First-principles data

HfLu$_2$Au [P4/mmm, #123] by WC → electronic density of states near the Fermi level (within about 0.2 eV) 0.794 states/eV per atom, mean carrier speed at the Fermi energy 3.642 10⁵ m/s
CaMnF6 [R-3], +1% biaxial strain in the (0001) plane by HISS → theoretical electronic band gap 6.83 eV
GaAs, shear strain of +2.25% between the [110] and [001] directions by DFT (r2SCAN) (remark: without LO-TO splitting) → highest-frequency Γ mode without LO–TO splitting 269 cm^-1 [experiment: unstrained GaAs (F-43m): highest zone-centre phonon = 269.1 cm⁻¹ (polycrystal, 295 K, micro-Raman)]
W$_2$AlNi [Pmm2, #25] by MACE-MPA-0 (machine-learned potential) (remark: without LO-TO splitting) → highest-frequency Γ mode without LO–TO splitting 268 cm^-1